2H-MoTe2 in P63/mmc | r2SCAN+rVV10 (remark: without LO-TO splitting) | maximum zone-center phonon frequency (no LO-TO splitting): 293 cm⁻¹; vs experimental value: highest zone-centre phonon = 290 cm⁻¹ (micro-Raman)
orthorhombic Ca2RhNiZn in #44, at a pressure of 6 GPa | v2-sregTM | mean density of states in a window of roughly ±0.2 eV centred on E_F: 0.422 states/eV per atom